Simulation summary

With r2SCAN, we obtain for V_{Mg} (q = 0) in CaMg2Pt (Pnma) (Mg-rich growth conditions) an energy of formation of 1.51 eV.
Calculations on CuGa3P2Se2 (P-4m2) with HSE06 yield a hole Fermi surface complexity factor (HSE06) of 1.0, a smallest eigenvalue of the HSE06 hole effective mass tensor of 0.61 mₑ, a maximum effective mass of holes over all directions with the HSE06 hybrid functional of 0.91 mₑ, a smallest HSE06 direct gap between the top two valence bands near the band edge of 0.06 eV, an assured hole Fermi surface complexity factor (HSE06) of 1.0 and an assured valence-band density of states effective mass at the HSE06 level of 0.68 mₑ.
With r2SCAN, we obtain for Pd3Ge (Pnma) a net spin moment of 0.00 μB per atom.
Calculations on HfRuTe (F-43m) with HSE06 yield a theoretical energy band gap of 0.83 eV.
Calculations on Ca2Pd6B (Fm-3m) with r2SCAN yield a B_0 of 125 GPa.
Calculations on Zn2TeO4F2 (P4_2/mnm) with r2SCAN yield a theoretical energy band gap of 2.10 eV.
Calculations on Y2HfN3 (P-3m1) with r2SCAN yield a ρ_calc of 8.22 g cm⁻³, a formation energy ΔE_cp relative to the most competing phases of 9 meV per atom, a cohesive energy (E_coh) of 6.80 eV atom⁻¹ and a DOS at the Fermi level of 0.18 per eV per atom.
Calculations on LuGaZrSn4O13 (C2/m) with the study of doping limits (r2SCAN, against HSE06's band edges) yield a p-type doping limit above the VBM of 2.58 eV and an n-type doping limit below the CBM of -0.38 eV.
With r2SCAN+U+rVV10, we obtain for a (001) slab of NaNi2AlO6 (P1) (NSP calculation) a surface energy of 0.27 J m⁻².
With the study of doping limits (r2SCAN+rVV10, against HSE06's band edges), we obtain for Li2HoYTe4 (P3m1) an n-type doping limit below the CBM of -0.16 eV.
Calculations on Cd6ZnSb2Te4 (P21/c) with r2SCAN+rVV10 yield a ρ_calc of 6.01 g cm⁻³, a formation energy ΔE_cp relative to the most competing phases of 20 meV per atom and a cohesive energy (E_coh) of 2.27 eV atom⁻¹.
Calculations on Rb2CoAs2O7 (P-42_1m) with r2SCAN+U yield a max. atomic moment of 2.53 μ_B, a magnetization of 0.00 T and a ferromagnetic stabilization energy relative to the lowest competing magnetic order of -5 meV per magnetic atom.
Calculations on the (101) surface of Y12BiTa3O28 (P2) with r2SCAN yield a surface energy of 0.99 J m⁻².
When InVO4 (Cmcm) is measured, the volume is 13.53 Å³/atom (diffraction). With r2SCAN+rVV10, we obtain for InVO4 (P-1) an average volume per atom of 14.4 Å³/atom.
With r2SCAN+rVV10, we obtain for PdSiSe (P2_13) a net spin moment of 0.00 μB per atom.
Calculations on Mn2Fe3Ge3 (Cmcm) with r2SCAN (remark: the magnetic order is undecided) yield a max. atomic moment of 3.47 μ_B, a magnetization of 1.46 T, a modulus of the electron spin polarization P(E_F) of 34 % and a ferromagnetic stabilization energy relative to the lowest competing magnetic order of 2 meV per magnetic atom.
With r2SCAN, we obtain for a (0001) slab of Au4Ti11N8 (R-3m) a work function φ of 4.23 eV.
With r2SCAN, we obtain for a (110) slab of L12 PtAu3 a work function φ of 5.21 eV.
With r2SCAN, we obtain for Ti2Nb2Re2HgBi (Pmma) a ρ_calc of 11.37 g cm⁻³, a formation energy ΔE_cp relative to the most competing phases of 80 meV per atom, a cohesive energy (E_coh) of 5.23 eV atom⁻¹ and a DOS at the Fermi level of 0.68 per eV per atom.
Calculations on AgPHSF (P21/c) with HSE06 yield a theoretical smallest direct band-gap energy E_g,dir of 3.38 eV.
Calculations on PbMgO3 (R-3) with HSE06 yield a theoretical energy band gap of 2.40 eV.
Calculations on BaLa9Al2N8 (P4mm) with r2SCAN yield a B_0 of 83 GPa.
With r2SCAN+rVV10 with independent particles and HSE06's gap, where absorption reaches 1 per μm, we obtain for Li2V7Si4S16 (P1) (gap: HSE06, wavelength: 589, thickness: 500) (remark: by direct transitions alone, 0.33 eV above the indirect gap) an optical absorption edge taken at α = 1 μm⁻¹ of 2.90 eV.
Calculations on Sr16Bi7PtSc7SnO48 (P-1) with r2SCANh yield a theoretical energy band gap of 2.38 eV.
Calculations on Y4ScN5 (C2/m) with r2SCAN+rVV10 yield a rigidity modulus of 134 GPa and a tensile modulus of 321 GPa.
Calculations on a (10-1) slab of YCu2ScS4 (P2_1/m) with r2SCAN yield an ionization potential of 5.15 eV.
Calculations on KTl6MoP8O16F16 (C2/m) with r2SCAN+rVV10 yield an average volume per atom of 16.0 Å³/atom.
Calculations on MnGaO3 (Ibca) with HSE06 yield a theoretical smallest direct band-gap energy E_g,dir of 3.34 eV, a ρ_calc of 5.64 g cm⁻³ and a formation energy ΔE_cp relative to the most competing phases of 9 meV per atom.
Calculations on La8Sc3Al4HfO24 (P4/m) with r2SCAN yield a net spin moment of 0.00 μB per atom.
With r2SCAN, we obtain for He_{i} in α-Ta3Ge (remark: in a cell of 16 atoms) a binding energy for single-He insertion of -3.52 eV and a relaxation volume of one He interstitial of 4.1 Å3.
Calculations on As2Te3 (Pnma) with r2SCAN+rVV10 yield a rigidity modulus of 13 GPa and a tensile modulus of 34 GPa.
Calculations on B_{C} in (CH4)8(CS2) (C2) with r2SCAN+rVV10, against HSE06's band edges yield an acceptor level position above E_v of 2.65 eV, a min(E_T − E_V, E_C − E_T) for the deepest defect level of 2.21 eV, an acceptor-related emission peak energy of 2.61 eV and a defect capture barrier E_b (classical) of 38.40 eV.